{"formula": "TaNbW2Mo8", "sg": "P-1", "case": "+2.4% biaxial strain in the (100) plane", "xc": "DFT-HSE06", "V/N [Å^3/atom]": 16.2}
{"formula": "Sc4AsSe3", "sg": "Cmmm, orthorhombic", "case": "+3% (001) biaxial strain", "xc": "DFT-HSE06", "V/N [Å^3/atom]": 21.1}
{"formula": "K2S2O5", "sg": "P21/m, monoclinic", "measured": "volume 17.50 Å³/atom (diffraction)", "xc": "DFT-PBEsol", "V/N [Å^3/atom]": 17.7}
{"formula": "CsRbTeF6", "sg": "P3, trigonal", "case": "+0.5% (0001) biaxial strain", "xc": "vdW-DF3-opt1", "V/N [Å^3/atom]": 18.4}